compound & space group & case & method & remark & result & measured \\
\hline
trigonal Pt$_2$TaS$_2$Se$_4$ & P3m1 & lattice fixed to that of TaSn$_2$S$_2$Se$_4$ & HSE & - & DOS within ~0.2 eV of E$_F$ 0.191 states/eV per atom & - \\
gray As & R$\bar{3}$m & - & MS-B86bl & doubtful: the k-mesh, or the interpolation on it, may be too coarse & DOS within ~0.2 eV of E$_F$ 0.101 states/eV per atom & - \\
hexagonal CrS & P6$_3$/mmc & lattice fixed to that of CrSe & GGA-PBEsol & - & DOS within ~0.2 eV of E$_F$ 0.738 states/eV per atom; spin polarization near the Fermi level 48.71 %; maximum spin magnetic moment on a single atom 3.390 μB; magnetocrystalline anisotropy energy (MAE, easy axis positive) -0.057 meV/atom; volumetric magnetocrystalline anisotropy K$_{mc}$ (positive for easy axis, negative for easy plane) -0.531 MJ/m³; orbital contribution to the magnetic moment of the most magnetic element -0.022 μB & unstrained CrS (monoclinic, C2/c): ordered moment 3.4 μB (for Cr, neutron diffraction) \\
trigonal In$_5$Cu$_3$Ni$_2$ & P3m1 & - & AM05 & - & DOS within ~0.2 eV of E$_F$ 0.524 states/eV per atom & - \\
Cu3Au-type Cu$_3$Pd & - & uniaxial strain ε = -2% along [001] & mBEEF & - & DOS within ~0.2 eV of E$_F$ 0.366 states/eV per atom; Fermi-surface average of v$_F$ 7.191 10⁵ m/s & - \\
tetragonal Ga$_2$Ru & P4/mmm & - & WC & - & DOS within ~0.2 eV of E$_F$ 0.487 states/eV per atom; Fermi-surface average of v$_F$ 4.765 10⁵ m/s & - \\
monoclinic TaW$_2$ZrC$_4$ & C2/m & - & vdW-DF2 & - & DOS within ~0.2 eV of E$_F$ 0.295 states/eV per atom & - \\
orthorhombic Al$_4$NiRu$_3$ & Cmmm & - & DFT-LDA & - & DOS within ~0.2 eV of E$_F$ 0.528 states/eV per atom & - \\
B20 MnSi & P213 & - & HSE & - & DOS within ~0.2 eV of E$_F$ 0.303 states/eV per atom; spin polarization near the Fermi level -11.12 %; maximum spin magnetic moment on a single atom 2.810 μB & ordered moment 0.4 μB (cubic B20, for Mn, 0 K) \\
orthorhombic Ni$_2$Ru$_2$WNb & Imm2 & - & r²SCAN & - & DOS within ~0.2 eV of E$_F$ 1.206 states/eV per atom & - \\
NbRu2Ag & P4/mmm & - & optB88-vdW & - & DOS within ~0.2 eV of E$_F$ 0.984 states/eV per atom; Fermi-surface average of v$_F$ 3.472 10⁵ m/s & - \\
monoclinic Fe$_2$Zr$_2$Ta$_3$ & C2/m & +1.2% (001) biaxial strain & HSE & - & DOS within ~0.2 eV of E$_F$ 0.599 states/eV per atom; energy difference ΔE with respect to the unstrained lattice 4.092 meV/atom; average in-plane stress (tensile positive) 2.901 GPa & - \\
orthorhombic Ni$_3$Hf & Pmmn & - & AM05 & - & DOS within ~0.2 eV of E$_F$ 0.448 states/eV per atom & - \\
tetragonal IrAgCo$_4$Ti$_2$ & P4/mmm & - & GGA-PBEsol & - & DOS within ~0.2 eV of E$_F$ 0.987 states/eV per atom & - \\
monoclinic NiCoZr$_2$Si$_2$ & C2/m & uniaxial strain ε = +0.75% along [100] & HSE12s & - & DOS within ~0.2 eV of E$_F$ 0.368 states/eV per atom; energy difference ΔE with respect to the unstrained lattice 0.735 meV/atom; stress along the uniaxial loading direction (positive for tension) 2.184 GPa & - \\
tetragonal PdCo$_2$CrN & P4/mmm & uniaxial strain ε = +0.8% along [001] & r²SCAN & - & DOS within ~0.2 eV of E$_F$ 0.744 states/eV per atom; spin polarization near the Fermi level -11.92 %; maximum spin magnetic moment on a single atom 2.849 μB & - \\
Ni3In & P63/mmc & at 12 GPa & DFT-LDA & - & DOS within ~0.2 eV of E$_F$ 1.272 states/eV per atom; spin polarization near the Fermi level -16.04 %; maximum spin magnetic moment on a single atom 0.093 μB & - \\
orthorhombic In$_2$FeYb & Cmcm & - & HSE & - & DOS within ~0.2 eV of E$_F$ 0.369 states/eV per atom; spin polarization near the Fermi level -20.63 %; maximum spin magnetic moment on a single atom 3.028 μB & - \\
hexagonal MoBaSe$_3$ & P6$_3$/mmc & - & AM05 & - & DOS within ~0.2 eV of E$_F$ 0.448 states/eV per atom; spin polarization near the Fermi level 61.12 %; maximum spin magnetic moment on a single atom 1.140 μB & - \\
hexagonal PdVS$_2$ & P$\bar{6}$m2 & - & DFT-LDA & - & DOS within ~0.2 eV of E$_F$ 0.512 states/eV per atom; Fermi-surface average of v$_F$ 3.301 10⁵ m/s & - \\
monoclinic Sn$_3$Pd$_7$ & C2/m & biaxially strained by +3% in the (001) plane, cell otherwise fixed & HSE & - & DOS within ~0.2 eV of E$_F$ 0.348 states/eV per atom; energy difference ΔE with respect to the unstrained lattice 27.81 meV/atom; average in-plane stress (tensile positive) 8.166 GPa & - \\
cubic Ti$_6$Sc$_2$N & Fm$\bar{3}$m & uniaxial strain ε = +3% along [001] & LDA (VWN) & - & DOS within ~0.2 eV of E$_F$ 1.352 states/eV per atom & - \\
monoclinic Au$_2$TiHf & C2/m & uniaxial strain ε = +1.2% along [100] & r²SCAN & - & DOS within ~0.2 eV of E$_F$ 0.472 states/eV per atom; spin polarization near the Fermi level 17.62 %; maximum spin magnetic moment on a single atom 1.229 μB; energy difference ΔE with respect to the unstrained lattice 1.408 meV/atom; stress along the uniaxial loading direction (positive for tension) 2.095 GPa & - \\
BaCaTaNbO6 & F-43m & +2% uniaxial strain along [001] & AM05 & - & DOS within ~0.2 eV of E$_F$ 0.260 states/eV per atom & - \\
orthorhombic MnB$_4$ & Immm & +3% [001]/[100] shear strain & r²SCAN & - & DOS within ~0.2 eV of E$_F$ 0.099 states/eV per atom; spin polarization near the Fermi level -21.18 %; maximum spin magnetic moment on a single atom 0.716 μB; energy difference ΔE with respect to the unstrained lattice 5.084 meV/atom; τ 7.451 GPa & - \\
monoclinic Sn$_2$In$_3$Pd$_4$ & C2/m & - & vdW-DF-cx & - & DOS within ~0.2 eV of E$_F$ 0.372 states/eV per atom & - \\
tetragonal Tl$_2$AgMnTe$_4$ & I$\bar{4}$2m & - & GAM & - & DOS within ~0.2 eV of E$_F$ 0.458 states/eV per atom; spin polarization near the Fermi level -43.66 %; maximum spin magnetic moment on a single atom 4.342 μB & - \\
beta-MnNi & - & +1% (001) biaxial strain & PBEsol+SOC & - & DOS within ~0.2 eV of E$_F$ 0.737 states/eV per atom; maximum spin magnetic moment on a single atom 3.421 μB; largest orbital moment magnitude on any atom 0.045 μB & - \\
cubic PtFe & Pm$\bar{3}$m & - & SCAN & not the ground state & DOS within ~0.2 eV of E$_F$ 1.022 states/eV per atom; Fermi-surface average of v$_F$ 3.863 10⁵ m/s; spin polarization near the Fermi level -72.82 %; maximum spin magnetic moment on a single atom 3.232 μB; ΔE relative to P4/mmm 191.0 meV/atom & PtFe (CuAuI type, P4/mmm): ordered moment 2.8 μB (for Fe, 300 K, atomically ordered) \\
rhombohedral Sn & R$\bar{3}$m & - & HSE12s & - & DOS within ~0.2 eV of E$_F$ 0.512 states/eV per atom; Fermi-surface average of v$_F$ 13.40 10⁵ m/s & - \\
WSn2Se6 & P-6m2 & - & r²SCAN+rVV10 & - & DOS within ~0.2 eV of E$_F$ 0.179 states/eV per atom & - \\
tetragonal Ga$_2$Co$_5$Fe & I4/mmm & uniaxial strain ε = +1% along [100] & r²SCAN & - & DOS within ~0.2 eV of E$_F$ 0.536 states/eV per atom; spin polarization near the Fermi level -41.21 %; maximum spin magnetic moment on a single atom 3.012 μB & - \\